Simulation summary

EAM (force field) run on Mo5Ta2 [I4/mmm, no. 139] (remark: without LO-TO splitting) finished: highest zone-center phonon = 233 cm-1
r2SCAN run on Ag2MgSiTe4 [I-42m, no. 121], (100) slab, t_film = 9.4 Å (remark: doubtful: the cells may differ in a second way, such as a distortion that only some of them made, so their differences needn't come from the stated change) finished: electron affinity = 4.53 eV
optB88-vdW run on Ga2PtRh3 [P2/m, no. 10] finished: density of states within about 0.4 eV of the Fermi level = 0.707 states/eV per atom
N12 run on TiMn2Al [Fm-3m], neutral Ti vacancy, 32-atom cell (remark: doubtful) finished: density of states within about 0.4 eV of the Fermi level = 0.853 states/eV per atom, spin polarisation near the Fermi level = -57.92 %, net spin moment of the cell = 26.37 μB, largest spin moment on one atom = 2.190 μB
PBEsol run on CoV [Pm-3m, no. 221], (110) slab, t_film = 12.1 Å finished: magnetic moment = 0.65 μB/atom
PBEsol run on Co2La9Sn3 [P-3m1, no. 164], neutral Co-site vacancy (V_{Co}), cell size N_atoms = 28 finished: density of states within about 0.4 eV of the Fermi level = 0.961 states/eV per atom
TASK run on KGeVCl6 [P312], (11-20) surface, 6.5 Å film finished: magnetic moment = 0.22 μB/atom
TASK run on Ag8Sn3 [C2/m, no. 12], (100) slab, t_film = 9.1 Å (remark: doubtful) finished: density of states within about 0.2 eV of the Fermi level = 0.314 states/eV per atom
HISS run on Al6Co5 [C2/m, no. 12], Cd-for-Al substitution (Cd_{Al}) (12-fold site), 1 of 18 replaced finished: density of states within about 0.4 eV of the Fermi level = 0.236 states/eV per atom
HSE06 run on O12Re3U [Im-3m, no. 229] finished: computed band gap = 0.00 eV
OFR2 run on Ti2Ge [I4/mmm], Pb substituting for Ge, 1 in 10 finished: density of states within about 0.4 eV of the Fermi level = 0.999 states/eV per atom
PBEsol run on O6V2Zn [C2, no. 5] finished: volume = 13.1 Å³/atom [experiment: volume = 11.07 Å³/atom (diffraction)]
HSE06 run on MnTi2Zr [P4/mmm, no. 123] finished: computed band gap = 0.00 eV
r2SCAN run on CrO8SbSc2 [Cmmm, no. 65], neutral Sc-site vacancy (V_{Sc}), cell size N_atoms = 24 (remark: doubtful) finished: largest spin moment on one atom = 0.127 μB
LDA run on KHI2 [I4/mcm] finished: volume = 30.6 Å³/atom
r2SCAN run on CoLaSr [Cmcm, no. 63], (001) slab, t_film = 3.9 Å finished: density of states within about 0.2 eV of the Fermi level = 0.933 states/eV per atom
HSE06 run on As3Ga7P3Sb [R3m, no. 160], In-for-Ga substitution (In_{Ga}) (site 5 of 7), 1 of 21 replaced finished: computed widest gap near the Fermi level = 0.564 eV, computed gap between filled and empty levels = 0.564 eV
r2SCAN+D3(BJ) run on GeAs2 [Pbam], sheet, 2 layers finished: cleavage energy = 0.39 J/m2
rVV10 run on CdPbSe2 [R3m, no. 160], P-for-Se substitution (P_{Se}) (3-fold site), 1 of 14 replaced (remark: doubtful) finished: substitution energy = 2.06 eV
MACE-MPA-0 (machine-learned potential) run on AuCNb2 [R-3m, no. 166], Cd-for-Au substitution (Cd_{Au}), 1 of 7 replaced finished: substitution energy = 0.18 eV
r2SCAN+SOC run on Mg3Rh2Zn4 [C2/m, no. 12], (100) slab, t_film = 12.5 Å finished: work function = 3.80 eV
r2SCAN run on pyrochlore Lu2Zr2O7 [Fd-3m] finished: electron effective mass = 0.60 m_e
HSE06 run on CoGaMnRu [F-43m, no. 216] finished: computed band gap = 0.00 eV
TPSS run on IrNi2Pd3 [Amm2, no. 38] finished: density of states within about 0.4 eV of the Fermi level = 1.486 states/eV per atom, spin polarisation near the Fermi level = -36.22 %, largest spin moment on one atom = 0.932 μB
r2SCAN+D4 run on In7GaTe4Se4 [Pm], Bi substituting for Te (site 1 of 4), 1 in 8 (remark: doubtful: it includes the strain energy of another functional's geometry) finished: substitution energy = 1.54 eV
r2SCAN+SOC run on C2Mo2Ta [C2/m, no. 12] finished: computed band gap = 0.00 eV
r2SCAN+rVV10 run on Al5CuIr4 [P4/mmm, no. 123], Fe-for-Cu substitution (Fe_{Cu}), 1 of 4 replaced finished: density of states within about 0.4 eV of the Fermi level = 0.191 states/eV per atom, spin polarisation near the Fermi level = -5.63 %, net spin moment of the cell = 1.374 μB, largest spin moment on one atom = 1.673 μB
PBEsol+DMFT run on O12Ta4TiV [Cm, no. 8] finished: largest lasting moment of a d shell in the paramagnet = 2.850 μB, largest instantaneous moment of a d shell = 2.969 μB
PBEsol run on F6Fr2GaRb [Fm-3m, no. 225], neutral Rb antisite on the Fr site (Rb_{Fr}), 30-atom supercell, elemental reference states finished: formation energy = 0.03 eV
HSEsol run on CrFeY2 [R3m, no. 160] finished: density of states within about 0.4 eV of the Fermi level = 0.752 states/eV per atom
LDA run on NiBi2 [Pa-3] finished: density of states within about 0.4 eV of the Fermi level = 0.577 states/eV per atom
r2SCAN run on AsBa2GeN [P21/m, no. 11], (010) slab, t_film = 10.4 Å finished: electron affinity = 2.56 eV